First-principles data

Task: estimate the HSE06 hybrid DFT result for PbHgMg4Se4Te2 (Cm, monoclinic) (under biaxial strain of +1.5% in the (010) plane).
Answer: lattice parameter a 7.731 angstrom, b 13.54 angstrom, unit cell dimension c 7.127 angstrom, mass density 4.790 g/cm^3, average distance from each atom to its closest neighbor 2.659 angstrom and shortest Te nearest-neighbour distance 2.774 angstrom

Q: What does r2SCAN+D3(BJ) give for Mo2S3Se (R3m)?
A: The lattice parameter a is 3.203 angstrom, the unit cell dimension c is 74.82 angstrom, the mass density is 5.501 g/cm^3 and the average distance from each atom to its closest neighbor is 2.423 angstrom.

Task: estimate the r2SCAN meta-GGA result for Ag4Au4Ge (I4/mmm, tetragonal).
Answer: lattice parameter a 8.886 angstrom, unit cell dimension c 3.976 angstrom, mass density 13.67 g/cm^3 and average distance from each atom to its closest neighbor 2.876 angstrom

Task: estimate the r2SCAN meta-GGA result for CaPt2Au4 (I4/mmm) (-2.4% uniaxial strain along [110]).
Answer: lattice parameter a 6.835 angstrom, unit cell dimension c 5.515 angstrom, mass density 15.71 g/cm^3, average distance from each atom to its closest neighbor 2.778 angstrom, shortest Pt nearest-neighbour distance 2.757 angstrom and longest Pt–neighbour distance in the first coordination sphere 2.853 angstrom

Q: What does DFT (PBEsol) give for Al2NaKGe2 (P4mm, tetragonal) (pressurized to 2 GPa)?
A: The lattice parameter a is 4.168 angstrom, the unit cell dimension c is 7.610 angstrom, the mass density is 3.282 g/cm^3, the average distance from each atom to its closest neighbor is 2.786 angstrom, the shortest Al nearest-neighbour distance is 2.598 angstrom and the longest Al–neighbour distance in the first coordination sphere is 2.602 angstrom.

Task: estimate the r2SCAN meta-GGA result for RbTe (P-62m, hexagonal) (pressurized to 0.5 GPa).
Answer: lattice parameter a 9.895 angstrom, unit cell dimension c 6.617 angstrom, mass density 3.784 g/cm^3 and average distance from each atom to its closest neighbor 3.242 angstrom

In experiments on unstrained CuH (wurtzite (B4), P63mc), the density is 6.38 g/cm³. In experiments on unstrained CuH (wurtzite, P63mc), a = 2.899, c = 4.623 Å.
Q: What does DFT (PBEsol) give for wurtzite CuH (under biaxial strain of -2.4% in the (0001) plane)?
A: The lattice parameter a is 2.761 angstrom, the unit cell dimension c is 4.632 angstrom, the mass density is 7.009 g/cm^3, the average distance from each atom to its closest neighbor is 1.701 angstrom, the shortest Cu nearest-neighbour distance is 1.701 angstrom and the longest Cu–neighbour distance in the first coordination sphere is 1.722 angstrom.

Q: What does DFT (PBEsol) give for TiZr2HfO8 (C222, orthorhombic) (under biaxial strain of +1.5% in the (010) plane)?
A: The lattice parameter a is 5.640 angstrom, the b is 10.19 angstrom, the unit cell dimension c is 5.646 angstrom, the mass density is 5.495 g/cm^3, the average distance from each atom to its closest neighbor is 2.018 angstrom and the shortest O nearest-neighbour distance is 1.984 angstrom.

Q: What does r2SCAN meta-GGA give for La6C2BiSb (Fm-3m, cubic)?
A: The lattice parameter a is 10.41 angstrom, the mass density is 6.990 g/cm^3 and the average distance from each atom to its closest neighbor is 2.819 angstrom.

Task: estimate the r2SCAN+rVV10 result for Pt2MnSe6 (C2/m, monoclinic) (ferromagnetic order).
Answer: lattice parameter a 15.69 angstrom, b 3.661 angstrom, unit cell dimension c 7.171 angstrom, mass density 7.581 g/cm^3, average distance from each atom to its closest neighbor 2.499 angstrom and β angle of the conventional unit cell 102.3 deg

Q: What does r2SCAN meta-GGA give for ZnMnZr2 (P4/mmm, tetragonal)?
A: The lattice parameter a is 4.554 angstrom, the unit cell dimension c is 3.307 angstrom, the mass density is 7.332 g/cm^3, the average distance from each atom to its closest neighbor is 2.814 angstrom, the shortest Zr nearest-neighbour distance is 2.814 angstrom and the longest Zr–neighbour distance in the first coordination sphere is 2.814 angstrom.

Task: estimate the HSE06 hybrid DFT result for TaLaBa2O6 (P2_1/c, monoclinic) (under biaxial strain of -1.2% in the (010) plane).
Answer: lattice parameter a 6.061 angstrom, b 6.159 angstrom, unit cell dimension c 10.39 angstrom, mass density 7.224 g/cm^3, average distance from each atom to its closest neighbor 2.163 angstrom and shortest La nearest-neighbour distance 2.356 angstrom

Q: What does r2SCAN meta-GGA give for Y2Ga2Ge2N (I4/mmm) (at 5 GPa)?
A: The lattice parameter a is 4.188 angstrom, the unit cell dimension c is 14.23 angstrom, the mass density is 6.340 g/cm^3, the average distance from each atom to its closest neighbor is 2.351 angstrom, the shortest Y nearest-neighbour distance is 2.284 angstrom and the longest Y–neighbour distance in the first coordination sphere is 2.284 angstrom.

Task: estimate the DFT (PBEsol) result for ordered Sn0.2Ge0.8Te (Cm, monoclinic) (uniaxial [100] strain of +2%).
Answer: lattice parameter a 7.592 angstrom, b 4.206 angstrom, unit cell dimension c 17.34 angstrom, mass density 6.332 g/cm^3, average distance from each atom to its closest neighbor 2.846 angstrom and shortest Te nearest-neighbour distance 2.816 angstrom

Task: estimate the r2SCAN meta-GGA result for Sn4InCu2Au (P-3m1, trigonal).
Answer: lattice parameter a 4.350 angstrom, unit cell dimension c 10.77 angstrom, mass density 8.603 g/cm^3 and average distance from each atom to its closest neighbor 2.707 angstrom

Task: estimate the DFT (PBEsol) result for CoPt2PdGe4 (Pm).
Answer: lattice parameter a 5.547 angstrom, b 3.607 angstrom, unit cell dimension c 6.070 angstrom, mass density 11.57 g/cm^3, average distance from each atom to its closest neighbor 2.427 angstrom and β angle of the conventional unit cell 90.19 deg

Experimentally, C4H6 (C2/m) has a = 7.159, b = 6.455, c = 4.078 Å (5 K, high-resolution neutron powder diffraction, on the paper's own axes).
Q: What does r2SCAN+D3(BJ) give for C4H6 (C2/m) (-0.75% biaxial strain in the (001) plane) (remark: doubtful)?
A: The lattice parameter a is 7.262 angstrom, the b is 6.148 angstrom and the unit cell dimension c is 3.973 angstrom.

Task: estimate the r2SCAN meta-GGA result for GeSi7 (R-3m).
Answer: lattice parameter a 3.866 angstrom, unit cell dimension c 75.75 angstrom, mass density 2.736 g/cm^3 and average distance from each atom to its closest neighbor 2.362 angstrom

Task: estimate the r2SCAN meta-GGA result for Sn4Ge2Se3Te3 (P2/m, monoclinic).
Answer: lattice parameter a 7.385 angstrom, b 4.283 angstrom, unit cell dimension c 10.56 angstrom, mass density 6.165 g/cm^3, average distance from each atom to its closest neighbor 2.976 angstrom and β angle of the conventional unit cell 90.19 deg

Measurements on unstrained GaTi2C (MAX phase, P63/mmc) find a = 3.07, c = 13.52 Å.
Q: What does r2SCAN meta-GGA give for MAX-phase GaTi2C (uniaxial [0001] strain of -1.2%)?
A: The lattice parameter a is 3.078 angstrom, the unit cell dimension c is 13.20 angstrom, the mass density is 5.442 g/cm^3, the average distance from each atom to its closest neighbor is 2.282 angstrom, the shortest Ga nearest-neighbour distance is 2.799 angstrom and the longest Ga–neighbour distance in the first coordination sphere is 3.078 angstrom.

Q: What does HSE06 hybrid DFT give for KRbC2O2 (Cmcm, orthorhombic) (uniaxial [010] strain of -3%)?
A: The lattice parameter a is 5.792 angstrom, the b is 12.58 angstrom, the unit cell dimension c is 5.784 angstrom, the mass density is 2.847 g/cm^3, the average distance from each atom to its closest neighbor is 1.713 angstrom and the shortest O nearest-neighbour distance is 1.293 angstrom.

Q: What does HSE06+D3 give for C3H3N7S3 (P-1, triclinic) (pressurized to 3 GPa)?
A: The lattice parameter a is 5.004 angstrom, the b is 8.805 angstrom, the unit cell dimension c is 9.617 angstrom, the mass density is 2.026 g/cm^3, the average distance from each atom to its closest neighbor is 1.290 angstrom and the shortest H nearest-neighbour distance is 1.031 angstrom.

Q: What does HSE06 hybrid DFT give for ordered Sn0.5Si0.375Ge0.125 (P3m1, trigonal) (under biaxial strain of +0.75% in the (0001) plane)?
A: The lattice parameter a is 4.292 angstrom, the unit cell dimension c is 13.88 angstrom, the mass density is 4.737 g/cm^3, the average distance from each atom to its closest neighbor is 2.498 angstrom, the shortest Sn nearest-neighbour distance is 2.618 angstrom and the longest Sn–neighbour distance in the first coordination sphere is 2.846 angstrom.

Task: estimate the r2SCAN meta-GGA result for Zn2Cd4MgTe7 (Imm2, orthorhombic) (uniaxial [100] strain of -2%).
Answer: lattice parameter a 4.433 angstrom, b 4.527 angstrom, unit cell dimension c 45.73 angstrom, mass density 5.420 g/cm^3, average distance from each atom to its closest neighbor 2.750 angstrom and shortest Zn nearest-neighbour distance 2.666 angstrom

Experimentally, C18H8N4O2 (P21/c) has a = 3.893 Å (single crystal, 296 K, single-crystal X-ray diffraction, on the paper's own axes).
Task: estimate the r2SCAN+D3(BJ) result for C18H8N4O2 (P2_1/c, monoclinic) (pressurized to 2 GPa).
Answer: lattice parameter a 3.555 angstrom, b 8.904 angstrom, unit cell dimension c 17.88 angstrom, mass density 1.844 g/cm^3, average distance from each atom to its closest neighbor 1.190 angstrom and shortest H nearest-neighbour distance 1.078 angstrom

Task: estimate the r2SCAN+D3(BJ) result for C5H8NO3PS (P2_1/c, monoclinic) (pressurized to 1.5 GPa).
Answer: lattice parameter a 7.530 angstrom, mass density 1.811 g/cm^3, average distance from each atom to its closest neighbor 1.157 angstrom, shortest O nearest-neighbour distance 1.007 angstrom, longest O–neighbour distance in the first coordination sphere 1.609 angstrom and ΔV/V0 -6.691 %

Task: estimate the r2SCAN+rVV10 result for B3N2As (R32, rhombohedral) (under biaxial strain of -0.75% in the (0001) plane).
Answer: lattice parameter a 4.382 angstrom, unit cell dimension c 28.39 angstrom, mass density 2.857 g/cm^3, average distance from each atom to its closest neighbor 1.541 angstrom, shortest N nearest-neighbour distance 1.426 angstrom and longest N–neighbour distance in the first coordination sphere 1.461 angstrom

Q: What does r2SCAN meta-GGA give for Ba2AuN (Cmcm) (-1% biaxial strain in the (001) plane)?
A: The lattice parameter a is 3.835 angstrom, the b is 19.79 angstrom, the unit cell dimension c is 5.720 angstrom, the mass density is 7.429 g/cm^3, the average distance from each atom to its closest neighbor is 2.844 angstrom and the shortest N nearest-neighbour distance is 2.683 angstrom.

In experiments on unstrained HfBe2 (AlB2 type, P6/mmm), a = 3.787, c = 3.159 Å. In experiments on unstrained HfBe2 (P6/mmm), the density is 8.322 g/cm³ (X-ray density).
Task: estimate the r2SCAN meta-GGA result for HfBe2 (P6/mmm, hexagonal) (uniaxial [11-20] strain of +1.5%).
Answer: lattice parameter a 3.792 angstrom, unit cell dimension c 3.147 angstrom, mass density 8.264 g/cm^3, average distance from each atom to its closest neighbor 2.350 angstrom, shortest Be nearest-neighbour distance 2.180 angstrom and longest Be–neighbour distance in the first coordination sphere 2.206 angstrom

Q: What does r2SCAN meta-GGA give for Cu3Pd4Ge (I4/mmm, tetragonal)?
A: The lattice parameter a is 4.323 angstrom, the unit cell dimension c is 11.58 angstrom, the mass density is 10.57 g/cm^3 and the average distance from each atom to its closest neighbor is 2.592 angstrom.

Task: estimate the r2SCAN meta-GGA result for ZnAu2Ga (P63/mmc) (at 7.5 GPa).
Answer: lattice parameter a 4.258 angstrom, unit cell dimension c 8.406 angstrom, mass density 13.31 g/cm^3, average distance from each atom to its closest neighbor 2.631 angstrom, shortest Ga nearest-neighbour distance 2.577 angstrom and longest Ga–neighbour distance in the first coordination sphere 2.577 angstrom

Q: What does HSE06+D3 give for Ga2TeS (P-3m1) (+0.8% uniaxial strain along [1-100])?
A: The lattice parameter a is 3.860 angstrom, the unit cell dimension c is 32.99 angstrom, the mass density is 4.689 g/cm^3, the average distance from each atom to its closest neighbor is 2.463 angstrom, the shortest S nearest-neighbour distance is 2.408 angstrom and the longest S–neighbour distance in the first coordination sphere is 2.420 angstrom.